Computed values

tetragonal sodium thioantimonate by BLYP (remark: the highest polar mode's) -> zone-center TO phonon frequency 342 1/cm
rutile chromium dioxide [P42/mnm, no. 136] by revTPSS -> E_f -1.93 eV per atom; vs observed: formation enthalpy = -2.01 eV/atom (298 K)
LaAu [Pnma] by PET-MAD (a learned potential that was trained on r²SCAN), at its own relaxed structure and not DFT's -> E_f -0.88 eV per atom
β-MgMoO4 [C2/m], on the r2SCAN structure by diffusion Monte Carlo -> crystal cohesive energy 5.42 eV per atom
titanium silicon carbide MAX phase by PBE -> length of lattice vector a 3.073 Å, c-axis lattice parameter 17.724 Å; vs observed: a = 3.062 Å (hexagonal)
CeTe3 [Cmcm] by r2SCAN -> length of lattice vector a 4.414 Å, unit-cell parameter b 26.705 Å, c-axis lattice parameter 4.413 Å; vs observed: b = 26.02 Å (single crystal, X-ray diffraction, on the paper's own axes)
zinc-blende indium antimonide [F-43m, no. 216] by r2SCAN -> E_f -0.25 eV per atom; vs observed: formation enthalpy = -30.5 kJ/mol (cubic, 298 K)
zinc antimonate (ZnSb2O6) [P42/mnm, no. 136] by BEEF-vdW -> atomic volume 11.9 Å^3/atom; vs observed: volume = 11.19 Å³/atom (diffraction)